## HgBe3S2Se2 (Pmm2)
r2SCAN+D3(BJ) results
remark: doubtful
hole mass (harmonic mean over directions): 0.681 m_e

## ZrHf2O6 (C222), lattice fixed to that of GeHf2O6
PBEsol results
mean distance to the nearest neighbour: 1.895 Å
mean distance from the Zr site to its 4 nearest neighbours: 1.911 Å

## FeNi2 (Cmmm)
PBE results
magnetic moment: 1.34 μB per atom
experiment: FeNi2 (alloy, Fm-3m): saturation moment per atom 1.444 μB (2 K, SQUID)

## Al2S3 (aluminium sulphide) (C2/m)
HSE06@PBE results
computed smallest direct gap: 2.709 eV
experiment: Al2S3 (P61): band gap 4.1 eV

## SrAlSiH (P3m1)
rVV10 results
density: 3.087 g/cm³
mean distance to the nearest neighbour: 2.123 Å
lattice constant a: 4.228 Å
lattice constant c: 4.994 Å
mean distance from the Sr site to its 3 nearest neighbours: 2.500 Å
experiment: a = 4.214, c = 4.952 Å (powder)

## Na4CuO3 (Cc)
r²SCAN results
density: 2.998 g/cm³
mean distance to the nearest neighbour: 2.078 Å
lattice constant a: 5.441 Å
lattice constant b: 14.90 Å
lattice constant c: 5.627 Å
β of the conventional cell: 98.89 °

## In2GaSb3 (P3m1)
PBEsol results
remark: doubtful: it includes the strain energy of another functional's geometry
formation energy: -0.07 eV per atom

## Ag2Co3F8 (R-3m)
rev-vdW-DF2 results
largest spin moment on one atom: 2.664 μB

## ordered Hf0.5Ti0.5Br2.5Cl1.5 (P1)
PBE+D3(BJ) results
computed band gap: 1.70 eV

## Gd2NiIn8 (P4/mmm)
PBE+U results
volume: 23.9 Å³ per atom

## TiNb (Pmm2)
PBEsol results
volume: 17.1 Å³ per atom

## CSi9 (I-4)
PBEsol results
elastic constant C13: 74.47 GPa
elastic constant C33: 183.6 GPa
elastic constant C44: 88.94 GPa
Poisson's ratio (Hill average): 0.229
Vickers hardness (empirical estimate): 10.90 GPa
longitudinal speed of sound in a polycrystal: 9.062 km/s

## BaSrNCl (R3m)
PBEsol results
density: 4.604 g/cm³
mean distance to the nearest neighbour: 2.771 Å
lattice constant a: 3.952 Å
lattice constant c: 21.96 Å
mean distance from the Cl site to its 6 nearest neighbours: 3.204 Å

## Sc2O3 (scandium(III) oxide) (R-3)
MACE-MPA-0 (machine-learned potential) results
formation energy: -3.61 eV per atom
experiment: Sc2O3 (C-type, Ia-3): formation enthalpy -1906 kJ/mol

## MoSnS4 (C2/m)
rev-vdW-DF2 results
density: 4.586 g/cm³
mean distance to the nearest neighbour: 2.447 Å
lattice constant a: 12.64 Å
lattice constant b: 3.456 Å
lattice constant c: 6.513 Å
β of the conventional cell: 119.2 °

## ordered Zr0.75Hf0.25O2 (P4/mmm), under 3 GPa
PBE+rVV10L results
remark: doubtful
hole mass (harmonic mean over directions): 0.710 m_e

## Ni3Zn3Pb2 (Pmm2)
PBE results
density: 9.476 g/cm³
mean distance to the nearest neighbour: 2.572 Å
lattice constant a: 4.152 Å
lattice constant b: 5.374 Å
lattice constant c: 6.179 Å
mean distance from the Pb site to its 12 nearest neighbours: 3.136 Å

## ordered ZnS0.5Se0.5 (R3m)
MACE-MPA-0 (machine-learned potential) results
volume: 21.9 Å³ per atom

## Fe2Co3PtNi6 (Pm), ε_biax = +2% in the (010) plane
EAM (force field) results
energy relative to the unstrained cell: 3.744 meV/atom
mean in-plane stress, positive in tension: 2.432 GPa

## SiBr3 (disilicon hexabromide) (C2/m)
HSE06 results
computed band gap: 5.11 eV

## Sn2InTaO6 (P4/mmm)
PBE results
volume: 14.0 Å³ per atom

## high quartz (silicon dioxide)
GLLB-SC results
remark: doubtful
hole mass (harmonic mean over directions): 3.786 m_e

## wurtzite gallium(III) phosphide, ε_biax = +1.5% in the (0001) plane
GFN1-xTB (tight binding) results
energy relative to the unstrained cell: 4.767 meV/atom
mean in-plane stress, positive in tension: 2.188 GPa

## ordered Ga0.5Al0.5P0.5Sb0.5 (P3m1)
GW (G₀W₀@PBE) results
computed smallest direct gap: 0.762 eV

## ZrN (zirconium mononitride) (Fm-3m), lattice fixed to that of TiN
LDA results
density of states within about 0.2 eV of the Fermi level: 0.256 states/eV per atom
mean Fermi velocity: 12.30 10⁵ m/s

## PdNiSi (F-43m)
MACE-MPA-0 (machine-learned potential) results
lowest optical phonon at the zone centre (negative if imaginary): 168.9 cm⁻¹

## hcp rhenium, uniaxially strained by +1.6% along [1-100], zero transverse strain
LDA results
remark: doubtful
mean Fermi velocity: 4.810 10⁵ m/s

## BaHfH6 (R-3m)
r²SCAN results
volume: 9.2 Å³ per atom

## SnGeBi2Te5 (R3m)
rev-vdW-DF2 results
volume: 33.1 Å³ per atom

## Hg2Zn5S6Se (R3m), -0.75% biaxial strain in the (0001) plane
PBE results
strain normal to the (0001) plane: 0.494 %

## HfS2, sheet
PBEsol results
electron affinity: 5.21 eV

## ordered W0.5Mo0.5S0.75Se1.25 (P3m1), ε_biax = -3% in the (0001) plane
GFN1-xTB (tight binding) results
computed smallest direct gap: 1.290 eV